compound & space group & method & static dielectric constant & experiment \\
\hline
stannic sulfide & Pna2$_{1}$ & r2SCAN+D3(BJ)-ATM & 9.1 & SnS2 (P-3m1): static permittivity = 6.2 (along c) \\